{"compound": "ordered W0.5Mo0.5S2", "system": "2D sheet, uniaxial ΔL/L0 = +0.5% along the in-plane direction orthogonal to a shortest lattice vector", "method": "DFT-PBEsol", "remark": "doubtful", "WF [eV]": 5.7}
{"compound": "Pb3ZrTi2O9", "space_group": "Pm", "system": "-1% axial strain in the [010] direction", "method": "DFT-PBEsol", "remark": "doubtful", "hole effective mass (harmonic mean over directions) [m₀]": 0.514}
{"compound": "wurtzite GaN", "system": "(0001) in-plane biaxial strain of +2%", "method": "Stillinger-Weber (force field)", "average volume per atom [A^3/atom]": 12, "measured": "unstrained GaN (P63mc): volume = 11.52 Å³/atom (diffraction)"}
{"compound": "thortveitite-type Cd2As2O7", "method": "CHGNet 0.3.0 (machine-learned potential)", "average volume per atom [A^3/atom]": 14, "measured": "volume = 13.55 Å³/atom (293 K, diffraction)"}
{"compound": "Sc7InN8", "space_group": "C2/m", "system": "-1% biaxial strain in the (010) plane", "method": "DFT-PBE", "a [angstrom]": 11.01, "cell length b [angstrom]": 6.448, "unit cell dimension c [angstrom]": 5.502, "ρ [g/cm3]": 4.887, "average distance from each atom to its closest neighbor [angstrom]": 2.222, "min. In–1NN distance [angstrom]": 2.311}
{"compound": "zinc-blende CdS", "space_group": "F-43m", "system": "at 4 GPa", "method": "DFT-PBEsol", "remark": "doubtful", "orientationally averaged electronic relative permittivity εr,∞": 6.435, "direction-averaged n(0)": 2.537, "measured": "CdS (hawleyite, F-43m) at ambient pressure: refractive index = 2.5 (at 589 nm); CdS (zincblende, F-43m) at ambient pressure: electronic permittivity = 5.27"}
{"compound": "Ru3SiGe4", "space_group": "P3m1", "system": "(0001) in-plane biaxial strain of -0.75%", "method": "PET-OMat-S (machine-learned potential)", "average volume per atom [A^3/atom]": 18}
{"compound": "Ca2OTe", "space_group": "R-3m", "method": "SevenNet-0 (machine-learned potential)", "heat of formation [eV atom⁻¹]": -2.0}
{"compound": "Mg2CoRhNi4C2", "space_group": "I4/mmm", "method": "DFT-PBEsol", "a [angstrom]": 5.365, "unit cell dimension c [angstrom]": 7.671, "ρ [g/cm3]": 7.058, "average distance from each atom to its closest neighbor [angstrom]": 2.047}
{"compound": "WMo3Te8", "space_group": "Pmm2", "method": "DFT-PBE", "remark": "doubtful", "conduction-band effective mass [m₀]": 0.49}
{"compound": "alpha-AlPO4", "system": "(0001) in-plane biaxial strain of +2%", "method": "PET-MAD-S 1.6+D3(BJ) (machine-learned potential)", "strain-induced change in total energy [meV atom⁻¹]": 2.191, "avg. in-plane stress (+ = tension) [GPa]": 1.350}
{"compound": "Ga2AlPAs2", "space_group": "Pm", "method": "SevenNet-0 (machine-learned potential)", "average volume per atom [A^3/atom]": 23}